Calculated properties

compound	symmetry	system	functional	result	lab value
Tl3V5O14	P31m	-	GGA-PBEsol	formation energy -2.1 eV/atom	-
Sn3SiO8	Cmmm	-	a calculation of effective masses (r2SCAN on HSE06's structure, without spin-orbit coupling)	hole mass in the lightest direction 1.44 mₑ; hole mass in the heaviest direction 2.40 mₑ; holes' distance to the next band at their edge 0.72 eV; electrons' least distance to the next band, among the states near their edge 3.50 eV; holes' least distance to the next band, among the states near their edge 0.61 eV	-
intermetallic TaGaAl2	I4/mmm, no. 139	-	phonons alone in r2SCAN, at 300 K	mean free path of electrons at 300 K in r2SCAN 34.1 nm	-
rubidium thallium silver fluoride (Rb2TlAgF6)	Fm-3m, no. 225	-	HSE	formation energy -2.2 eV/atom	-
fluorite-type LaH2	Fm-3m, no. 225	-	GGA-PBEsol	phonon-limited resistivity at 300 K along the best direction 15.92 μΩ cm; ratio of the highest to the lowest resistivity by direction 1.00; phonon-limited resistivity at 77 K by Ziman's formula 2.79 μΩ cm; rise of the phonon-limited resistivity with temperature at 300 K 0.39 % per K; Drude lifetime of the electrons at 300 K 19.8 fs; plasma energy in PBEsol 3.94 eV	LaH2 (Fm-3m): plasma energy 3.88 eV (film, ellipsometry)
cesium zirconium iodide (Cs2ZrI6)	Fm-3m, no. 225	element: Cs	r2SCAN+rVV10, harmonic	lowest optical phonon at Γ (negative if imaginary) by r2SCAN 17 cm⁻¹; highest phonon at Γ without the LO shift by r2SCAN 183 cm⁻¹; lowest phonon among the waves that double the cell (negative if imaginary) by r2SCAN 19 cm⁻¹; most imaginary phonon (negative, or 0 if there is none) by r2SCAN 0 cm⁻¹; top of the phonon spectrum by r2SCAN 210 cm⁻¹; mean phonon frequency by r2SCAN 73 cm⁻¹	-
6R-PbI2	R-3m, no. 166	-	r2SCAN, of the electrons alone	birefringence 0.310; refractive index 2.346	PbI2 (P-3m1): refractive index 2.7
intermetallic Li2MoZn7	Cmmm, no. 65	-	a learned potential, quasi-harmonic to first order, on a structure that the potential relaxed and DFT didn't	mean linear thermal expansion at 300 K by a learned potential 19.4 10⁻⁶/K; mean Grüneisen parameter at 300 K by a learned potential 1.63; thermal pressure coefficient at 300 K by a learned potential 4.34 MPa/K; thermal expansion along a at 300 K by a learned potential 33.1 10⁻⁶/K; thermal expansion along b at 300 K by a learned potential 8.5 10⁻⁶/K; thermal expansion along c at 300 K by a learned potential 16.6 10⁻⁶/K	-